Calculated properties

r²SCAN+rVV10 predicts that ReNiCu2Te4 [Fmm2, orthorhombic] has a maximum on-site magnetic moment of 0.66 μB, a volume magnetization μ0M of 0.06 T, an absolute value of the spin polarization at EF of 83 % and an energy of the lowest non-ferromagnetic order relative to the ferromagnetic state of 22.2 meV per magnetic atom. r²SCAN+U gives FeCaGe2O6 [C2/c, monoclinic] a maximum on-site magnetic moment of 3.48 μB, a volume magnetization μ0M of 0.00 T and an energy of the lowest non-ferromagnetic order relative to the ferromagnetic state of -3 meV per magnetic atom. When it is measured, the ordered moment is 4.4 μB (for Fe, 4 K, neutron powder diffraction). DFT (r2SCAN) predicts that Hf2Ti7VN10 [Pm] has a maximum on-site magnetic moment of 1.54 μB, a volume magnetization μ0M of 0.00 T, an absolute value of the spin polarization at EF of 0.00 % and an energy of the lowest non-ferromagnetic order relative to the ferromagnetic state of -64 meV per magnetic atom. DFT (r2SCAN) gives NiCoAs [Amm2, orthorhombic] a maximum on-site magnetic moment of 1.39 μB, a volume magnetization μ0M of 0.00 T, an absolute value of the spin polarization at EF of 0.00 % and an energy of the lowest non-ferromagnetic order relative to the ferromagnetic state of -96 meV per magnetic atom. DFT (r2SCAN) gives ZnMnGe [Amm2, orthorhombic] a maximum on-site magnetic moment of 4.07 μB, a volume magnetization μ0M of 0.00 T, an absolute value of the spin polarization at EF of 0.00 % and an energy of the lowest non-ferromagnetic order relative to the ferromagnetic state of -143 meV per magnetic atom. DFT (r2SCAN) predicts that V3TiO4 [P-4m2, tetragonal] (remark: the magnetic order is undecided) has a maximum on-site magnetic moment of 1.94 μB, a volume magnetization μ0M of 0.00 T and an absolute value of the spin polarization at EF of 0.00 %. hybrid DFT (HSE06) gives Mn2Y2Ca2O9 [P321, trigonal] (remark: the magnetic order is undecided) a maximum on-site magnetic moment of 2.49 μB, a volume magnetization μ0M of 0.00 T and an energy of the lowest non-ferromagnetic order relative to the ferromagnetic state of -4 meV per magnetic atom. r²SCAN+U predicts that V3CrZn4Mg24O32 [P4/mmm, tetragonal] (remark: the magnetic order is undecided) has a maximum on-site magnetic moment of 3.14 μB, a volume magnetization μ0M of 0.02 T and an energy of the lowest non-ferromagnetic order relative to the ferromagnetic state of -53 meV per magnetic atom.